TaWC2 (R-3m), -1.5% biaxial strain in the (10-10) plane / DFT (PBE) / mean atomic volume 10.7 Å³ per atom
MnTe (Cmcm), -1.2% uniaxial strain along [010] / DFT (PBEsol) / mean atomic volume 20.7 Å³ per atom [experiment: unstrained MnTe (P63/mmc): volume 25.20 Å³/atom (diffraction)]
LaScTiBiO6 (Pm) / RPBE / mean atomic volume 15.1 Å³ per atom
MoIr (P-6m2) / DFT (PBE) / mean atomic volume 15.0 Å³ per atom [experiment: MoIr (Pmma): volume 14.64 Å³/atom (diffraction)]
tetragonal Pd (I4/mmm, no. 139) / DFT (PBEsol) / mean atomic volume 14.7 Å³ per atom [experiment: Pd (Fm-3m): volume 14.71 Å³/atom (diffraction)]
rhombohedral Cd₂MnDy₄Li (R-3m, no. 166) / DFT (PBEsol) / mean atomic volume 24.4 Å³ per atom
CuSnAl2S5 (P3m1), at 4 GPa / DFT-LDA / mean atomic volume 16.7 Å³ per atom
cubic ordered Ba₀.₇₅Sr₀.₂₅O (Pm-3m, no. 221) / rigid-ion Morse (force field) / mean atomic volume 19.9 Å³ per atom
ThCr2Si2-type Rh₂BaAs₂ (I4/mmm, no. 139) / PW91 / mean atomic volume 21.9 Å³ per atom
orthorhombic MoTi₃N₂ (Imm2, no. 44), -2% biaxial strain in the (100) plane / r2SCAN meta-GGA / mean atomic volume 12.2 Å³ per atom
NaBiNb2O6 (Fm-3m) / r2SCAN meta-GGA / mean atomic volume 12.9 Å³ per atom
trigonal GeHfO₄ (P321, no. 150) / MACE-MPA-0 (machine-learned potential) / mean atomic volume 22.6 Å³ per atom [experiment: GeHfO4 (I41/a): volume 10.34 Å³/atom (diffraction)]
monoclinic ordered PbS₀.₅Se₀.₂₅Te₀.₂₅ (P2/m, no. 10), -1% biaxial strain in the (001) plane / optB88-vdW / mean atomic volume 29.8 Å³ per atom
trigonal HfTe₂ (P-3m1, no. 164) / rev-vdW-DF2 / mean atomic volume 30.8 Å³ per atom
rhombohedral ordered Cd₀.₂₅Hg₀.₂₅Zn₀.₅Te (R3m, no. 160), +1.5% biaxial strain in the (0001) plane / DFT (PBEsol) / mean atomic volume 31.7 Å³ per atom
rhombohedral NbHfC₂ (R-3m, no. 166) / DFT (PBE) / mean atomic volume 11.8 Å³ per atom
trigonal PbSi₃C₄ (P3m1, no. 156), -0.75% uniaxial strain along [11-20] / DFT (PBE) / mean atomic volume 12.3 Å³ per atom
trigonal WHfC₂ (P3m1, no. 156) / PET-OMat-S (machine-learned potential) / mean atomic volume 14.1 Å³ per atom
orthorhombic ordered SnS₀.₅Se₀.₅ (Amm2, no. 38), at 0.5 GPa / rVV10 / mean atomic volume 26.5 Å³ per atom
tetragonal InScSe₃ (I-4m2, no. 119), -3% biaxial strain in the (001) plane / PET-OMAD-S (machine-learned potential) / mean atomic volume 24.6 Å³ per atom
simple cubic Bi / LAK / mean atomic volume 37.9 Å³ per atom [experiment: Bi (R-3m): volume 35.07 Å³/atom (78 K, diffraction)]
Ti2GeSi3 (P2/c), -1% biaxial strain in the (001) plane / DFT (PBEsol) / mean atomic volume 14.0 Å³ per atom
trigonal Sn₄Si₄C₅Ge₃ (P3m1, no. 156), at 1.5 GPa / rev-vdW-DF2 / mean atomic volume 17.0 Å³ per atom
trigonal SnHfSe₄ (P-3m1, no. 164), at 3 GPa / DFT-LDA / mean atomic volume 22.5 Å³ per atom
rhombohedral ordered In₀.₅Al₀.₅P₀.₅As₀.₅ (R3m, no. 160) / PET-OMat-S (machine-learned potential) / mean atomic volume 24.9 Å³ per atom
monoclinic SnAlCu₃Ag₃ (Pm, no. 6), +1.2% biaxial strain in the (001) plane / DFT (PBE) / mean atomic volume 16.2 Å³ per atom
rhombohedral InYN₂ (R-3m, no. 166) / DFT (PBE) / mean atomic volume 13.9 Å³ per atom
GaAlN2 (P3m1), +1.5% biaxial strain in the (0001) plane / PET-OMAD-S (machine-learned potential) / mean atomic volume 11.2 Å³ per atom
cubic GaTa₃ (Pm-3n, no. 223) / MS2 / mean atomic volume 16.9 Å³ per atom
orthorhombic PdPtSi₂ (Pmn2₁, no. 31), -4.5% uniaxial strain along [100] / r2SCAN meta-GGA / mean atomic volume 14.8 Å³ per atom
rhombohedral PtIr (R-3m, no. 166), -1.5% biaxial strain in the (10-10) plane / DFT-LDA / mean atomic volume 14.0 Å³ per atom
trigonal GaSc₅N₆ (P-3m1, no. 164) / r2SCAN meta-GGA / mean atomic volume 11.0 Å³ per atom